Q: What does GGA-PBE give for gallium-site cadmium (site 2 of 4) in Ga<sub>2</sub>AlSb<sub>3</sub> (space group P1) (1 in every 8 substituted)?
A: The lattice constant a is 4.409 Å, the lattice constant b is 7.632 Å, the lattice constant c is 11.72 Å, the mean distance from the doped site to its 4 nearest neighbours is 2.789 Å and the change in volume per atom is 1.112 %.

Experimentally, LaNi2Ge2 (I4/mmm) has a = 4.187, c = 9.918 Å (CeAl2Ga2 type).
Q: What does GGA-PBEsol give for LaNi2Ge2 (space group I4/mmm)?
A: The lattice constant a is 4.154 Å, the lattice constant c is 9.785 Å, the density is 7.900 g/cm³, the mean distance to the nearest neighbour is 2.533 Å and the shortest distance between two atoms is 2.364 Å.

Task: estimate the r²SCAN result for Al<sub>16</sub>P<sub>11</sub>SAs<sub>4</sub> (space group Cm).
Answer: lattice constant a 12.78 Å, lattice constant b 15.59 Å and lattice constant c 9.301 Å

Experiment gives CsI3 (Pnma) a = 11.09, b = 6.86, c = 9.98 Å (diffraction, on the paper's own axes) and a density of 4.47 g/cm³ (orthorhombic, 298 K).
Task: estimate the r²SCAN result for cesium triiodide (CsI<sub>3</sub>) (space group Pnma).
Answer: lattice constant a 11.14 Å, lattice constant b 6.973 Å, lattice constant c 10.30 Å, density 4.265 g/cm³, mean distance to the nearest neighbour 3.158 Å and shortest distance between two atoms 2.886 Å

Q: What does rVV10 give for tantalum-site bismuth (6-fold site) in W<sub>2</sub>Ta<sub>2</sub>S<sub>3</sub>Te<sub>3</sub>Se<sub>2</sub> (space group P3m1) (with 25% bismuth)?
A: The lattice constant a is 3.461 Å, the lattice constant c is 27.21 Å, the mean distance from the doped site to its 6 nearest neighbours is 3.142 Å and the change in volume per atom is 2.938 %.

Task: estimate the GGA-PBE result for ordered W<sub>0.5</sub>Mo<sub>0.5</sub>Ru<sub>3</sub> (space group P-6m2).
Answer: lattice constant a 5.496 Å and lattice constant c 4.359 Å

Task: estimate the r²SCAN result for a two-dimensional (2D) nanosheet of GeCrTe<sub>3</sub>.
Answer: lattice constant a 6.890 Å and height between the outermost atoms 3.463 Å

Q: What does GGA-PBEsol give for ZnN<sub>2</sub>O<sub>6</sub> (space group Pa-3)?
A: The lattice constant a is 7.495 Å.

Task: estimate the GGA-PBEsol result for aluminum-site silicon in ordered Ga<sub>1.5</sub>Al<sub>0.5</sub>O<sub>3</sub> (space group R3) (1 in every 4 substituted).
Answer: lattice constant a 4.966 Å, lattice constant c 13.37 Å, mean distance from the doped site to its 6 nearest neighbours 1.829 Å and change in volume per atom 0.952 %

Task: estimate the rev-vdW-DF2 result for NbMoS2Se2 (space group P-6m2).
Answer: lattice constant a 3.314 Å and lattice constant c 12.49 Å

Q: What does GGA-PBE give for Sn<sub>3</sub>CGe<sub>2</sub> (space group P3m1)?
A: The lattice constant a is 4.127 Å and the lattice constant c is 10.29 Å.

Q: What does GGA-PBE give for InGa<sub>3</sub>Al<sub>2</sub>N<sub>6</sub> (space group P-4m2)?
A: The lattice constant a is 3.237 Å and the lattice constant c is 13.76 Å.